compound & symmetry & system & theory & remark & volume [Å3/atom] & measured \\
\hline
Pt4B & R-3m & - & r²SCAN & - & 14.2 & - \\
Nb$_{5}$Te$_{2}$ & I4/mmm, #139 & - & vdW-DF-C09 & - & 20.8 & - \\
NaFeAlH$_{6}$ & P312, #149 & +1.5% equibiaxial strain in (0001) & HSE06 & - & 9.2 & - \\
Co$_{6}$InO$_{8}$ & Fm$\bar{3}$m, #225 & - & PBEsol & - & 11.7 & - \\
Ba$_{2}$CaOsO$_{6}$ & I4/m, #87 & - & PBEsol & not the ground state; doubtful: the cell's symmetry or starting geometry may have kept it from a lower structure & 14.3 & Ba2CaOsO6 (Fm-3m): volume = 14.60 Å³/atom (diffraction) \\
Pb$_{2}$AlBiO$_{6}$ & I4/m, #87 & - & HSE06 & - & 12.7 & - \\
Hg$_{3}$Zn$_{5}$S$_{6}$Te$_{2}$ & P3m1, #156 & ε_[0001] = +1%, uniaxial & MACE-MPA-0 (machine-learned potential) & - & 25.1 & - \\
Ta5VPtSb & Pmm2 & - & PBEsol & - & 17.0 & - \\